DFT results

Formula  Space group  Case  Functional  Remark  Mean atomic volume [Å^3/atom]  expt.
GeSnO3  Pm-3m  -  PBEsol  -  12.9  -
RuZrN2  P4/mmm, tetragonal  -  PBEsol  -  10.8  -
InBSb2  R3m, rhombohedral  -  r2SCAN+D3(BJ)  -  25.8  -
CoRu5NbTa  Immm, orthorhombic  +3% [100] uniaxial strain  PBE  -  14.6  -
Sn3Ge4Te7  C2/m  +3% biaxial strain in the (010) plane  PBE  -  30.9  -
Ti2SrBaO6  Fm-3m, cubic  -  SevenNet-l3i5+D3(BJ) (machine-learned potential)  -  12.5  -
Ni4SiGe3  Pm  -  LDA  -  12.5  -
NbInO4  C2/m, monoclinic  -  MACE-MPA-0 (machine-learned potential)  -  14.9  NbInO4 (P2/c): volume = 11.96 Å³/atom (diffraction)
MoSiC2  P3m1, trigonal  P3m1 chemical order, 25% hetero-pairs  PET-MAD-S 1.6 (machine-learned potential)  -  11.5  -
FePtAuNi  Pmmm  -  PW91  not the ground state  14.4  -
LaRu2Cd2B  P4/mmm  +1.5% biaxial strain in the (001) plane  r²SCAN  -  18.7  -
GaP  P63/mmc  -  PET-OMAD-S (machine-learned potential)  -  16.7  GaP (F-43m): volume = 20.24 Å³/atom (diffraction)
SnZnCs6Se6  Cm, monoclinic  -  PBE  -  42.3  -
ordered Ga0.5Al0.5As  P3m1, trigonal  -  LDA  -  22.4  -
Ga4AlYN6  Cm, monoclinic  -  SevenNet-l3i5 (machine-learned potential)  -  12.5  -
TlFe3Se3  P63/m, hexagonal  ferromagnetic  PBE  -  20.8  -
Cd4As2S  P3m1, trigonal  -  PBE  -  30.3  -
Zn2CdMgO4  P3m1, trigonal  P3m1 chemical order, 10% hetero-pairs  PBEsol  -  12.9  -
SrF2  Pnma  -  PBEsol  -  14.5  SrF2 (Fm-3m): volume = 15.54 Å³/atom (diffraction)
In2NAs  P-4m2, tetragonal  -  LAK  -  22.3  -
HfTi2BaO6  P4/mmm, tetragonal  -  PBE  -  12.1  -
Ga3Al2As3Sb2  I-4m2  +0.75% uniaxial strain along [110]  PBE  -  26.3  -
PtSi2C2Sn  Imm2, orthorhombic  -1% [100] uniaxial strain  PBE  -  14.3  -
WMoInCsO8  P3m1, trigonal  -  PBE  -  21.6  -
Sn2PO4Cl  Ama2, orthorhombic  +0.8% isotropic strain within the (001) plane  PBEsol  -  17.5  unstrained Sn2PO4Cl (Ama2): volume = 17.37 Å³/atom (diffraction)
CdSnO2  Cmc21, orthorhombic  -  LDA  doubtful: it relaxed to a cell whose proportions differ from the given one's by over 8%  14.3  -
SnCdO3  R32, rhombohedral  -1.5% isotropic strain within the (0001) plane  r²SCAN  -  12.7  -
Pb3SnSe3Te  Pm, monoclinic  -  LDA  -  28.2  -
cubic antiperovskite Ba3NAs  -  +1% [111] uniaxial strain  r²SCAN  doubtful: two programs disagree under PBEsol  31.9  -
CaCdBr4  C2/m  -  PBE+D3(BJ)  -  30.5  -
Al2InPAs2  Imm2, orthorhombic  -  PET-MAD-S 1.6 (machine-learned potential)  -  23.8  -
Sn3GeS2Se6  P-3m1, trigonal  -  PET-OMat-S+D3(BJ) (machine-learned potential)  -  24.0  -